| Formula | Symmetry | Case | Functional | Remark | Result | experiment |
|---|---|---|---|---|---|---|
| Zr-Fe-Rh-Ga compound ZrFeRhGa | #216 | - | HSEsol | without LO-TO splitting | highest zone-center phonon 257 cm-1 | - |
| AlPS2Se2 | C2 | - | PET-OMAD-S+D3(BJ) (machine-learned potential) | doubtful: it relaxed to a cell whose proportions differ from the given one's by over 8% | formation energy -0.5 eV/atom | - |
| Cu2SnSiAs4 | I-42m | - | DFT (LDA) | - | density of states within about 0.4 eV of the Fermi level 0.371 states/eV per atom | - |
| zircon-type LuO4P | #141 | under 16 GPa | DFT-r2SCAN | - | volume 11 Å³/atom | LuO4P (I41/amd) at ambient pressure: volume 11.45 Å³/atom (diffraction) |